## Ag₂HgSnTe₄ (space group I4̄), (101) facet
the study of adsorption in HSE06 (starting from r2SCAN+rVV10's structures) results
adsorption energy of CO by HSE06: -0.14 eV

## L12 Ni₃Ge
DFT (PBEsol) results
bulk modulus: 219 GPa

## LiBaSb (space group P6₃/mmc)
r2SCAN meta-GGA results
volume: 32.2 Å³ per atom
experiment: volume 31.22 Å³/atom (293 K, diffraction)

## Ti3Mo2Si3 (space group P63/mcm)
r2SCAN+rVV10 results
bulk modulus: 190 GPa

## Sr₃FeRhO₆ (space group R3̄c)
HSE06 hybrid DFT results
calculated band gap: 2.69 eV

## TiAl3 (space group I4/mmm)
r2SCAN meta-GGA results
volume: 15.6 Å³ per atom

## Cd₂TeSe (space group P4̄m2)
r2SCAN+rVV10 results
density: 5.70 g/cm³
energy above competing phases: 14 meV/atom
cohesive energy: 2.56 eV/atom

## SnGe₂Si (space group I4̄2d), (102) facet
the study of adsorption in BEEF-vdW (on RPBE's structures) results
spread of the adsorption energy of H over BEEF-vdW's ensemble: 0.09 eV

## Hf₃Sn (space group P4₂/n)
r2SCAN+rVV10 results
formation energy: -0.26 eV per atom

## Sc₂Ti₂O₇ (space group Fd3̄m)
HSEsol results
net magnetic moment: 0.00 μB per atom

## Fe₆Ga₂Al (space group P3̄m1), (011̄3) facet
r2SCAN meta-GGA results
surface energy: 1.81 J/m²

## HoBiS₃ (space group Pnma), elements: metals
r2SCAN+rVV10 results
energy of the cheapest swap of two unlike atoms: -0.19 eV

## HfTi2O6 (space group Pbcn)
HSE06 hybrid DFT results
calculated least direct gap: 4.87 eV

## Zn3W2O9 (space group P21/m)
HSE06 hybrid DFT results
remark: without LO-TO splitting
highest zone-center phonon frequency: 1030 cm⁻¹

## Li₂CuSb (space group F4̄3m)
r2SCAN+rVV10 results
shear modulus: 41 GPa
Young's modulus: 100 GPa

## HgTi₃N₂ (space group P6₃/mmc)
r2SCAN meta-GGA results
formation energy: -1.41 eV per atom

## Pd₅Se (space group C2/m), (111) facet
r2SCAN meta-GGA results
surface energy: 0.99 J/m²

## o-LiMnO₂
r2SCAN+U results
net magnetic moment: 0.00 μB per atom

## MgCdGe₂As₄ (space group I4̄), Cd self-interstitial
the study of a defect (r2SCAN+rVV10, against HSE06's band edges) results
defect's formation energy in mid-gap, under the growth that favours it: 2.28 eV
interstitial's formation energy in mid-gap, from its element: 1.93 eV

## RbIrS₂ (space group R3̄m), (101̄4) facet
r2SCAN meta-GGA results
ionization potential: 3.42 eV

## marcasite-type OsTe₂
r2SCAN meta-GGA results
shear modulus: 85 GPa
Young's modulus: 210 GPa

## C₂N₂SeS₂ (space group Pnma)
r2SCAN+rVV10 results
net magnetic moment: 0.00 μB per atom

## Zn₃BeSe₄ (space group P4̄3m)
r2SCAN+rVV10 results
binding energy of a hydrogen-like donor: 29.5 meV
orbital radius of a hydrogen-like donor: 27.3 Å
static permittivity that screens a point charge: 8.9

## Ti₄BN₂ (space group C2/m)
r2SCAN meta-GGA results
bulk modulus: 188 GPa

## PdAu2Te6 (space group P-31m)
r2SCAN+rVV10 results
volume: 25.4 Å³ per atom

## Ag₁₆ZnGa₆B₈PoS₃₂ (space group I4̄)
r2SCAN meta-GGA results
calculated band gap with spin-orbit coupling: 0.60 eV

## Cu₂InAlTe₄ (space group I4̄), Ru replacing Cu
the study of a defect (r2SCAN+rVV10, along one configuration coordinate) results
width of the defect's emission band at half its height, at 300 K: 0.19 eV
defect's Huang-Rhys factor: 7.4

## anti-CdCl2-type Y₂C
r2SCAN+rVV10 results
density: 4.58 g/cm³
energy above competing phases: -66 meV/atom
cohesive energy: 5.89 eV/atom
states at Fermi level: 0.41 per eV per atom

## Nb₂O₂(Se₂O₅)(SeO₃)₂ (space group Pc), (100) facet
r2SCAN+rVV10 results
surface energy: 0.60 J/m²

## LiAlF₄ (space group P2₁/c)
r2SCAN+rVV10 results
volume: 9.5 Å³ per atom

## rhombohedral Bi₂Se₃ (space group R3̄m)
QSGW with the vertex results
band gap by QSGW with the vertex: 0.83 eV
least direct gap by QSGW with the vertex: 0.83 eV
experiment: band gap 0.27 eV (tetradymite, 298 K), band gap 0.3 eV (quintuple-layer structure, ARPES)

## Cd₂ZnTe₂Se (space group Cmc2₁)
HSE06+D3 results
net magnetic moment: 0.00 μB per atom